DFT results

r2SCAN gives ZrCu₂Be₃ [R3m] an atomic volume of 11.7 Å³ per atom.

HSE06 gives Ga₂BAs₂O₈(AsO₄) [I4̄] an atomic volume of 14.6 Å³ per atom.

When RbBF4 (Pnma) is measured, the volume is 15.61 Å³/atom (diffraction). r2SCAN gives RbBF₄ [F4̄3m] an atomic volume of 16.6 Å³ per atom.

r2SCAN predicts that LaPd₂Al₂ [I4/mmm] has an atomic volume of 20.0 Å³ per atom.

In experiments on K3SbS4 (Cmc21), the volume is 29.12 Å³/atom (diffraction). r2SCAN gives K3SbS4 [R3m] an atomic volume of 29.1 Å³ per atom.

r2SCAN predicts that Y₂MgRu₂ [I4/mmm] has an atomic volume of 21.1 Å³ per atom.

r²SCAN+D4 gives Au₂SO₄ [Ccce] an atomic volume of 15.6 Å³ per atom.

r2SCAN gives AgNbS2 [R3m] an atomic volume of 18.3 Å³ per atom.

rev-vdW-DF2 gives PbGeBr₂Cl₂ [P1] an atomic volume of 29.7 Å³ per atom.

r²SCAN+rVV10 predicts that MgCN2 [R-3m] has an atomic volume of 10.8 Å³ per atom.

r²SCAN+rVV10 predicts that Mg₆Al₆Ge₄S₁₉ [Pm] has an atomic volume of 21.0 Å³ per atom.

r²SCAN+rVV10 gives KIrTe₂ [P3̄m1] an atomic volume of 27.7 Å³ per atom.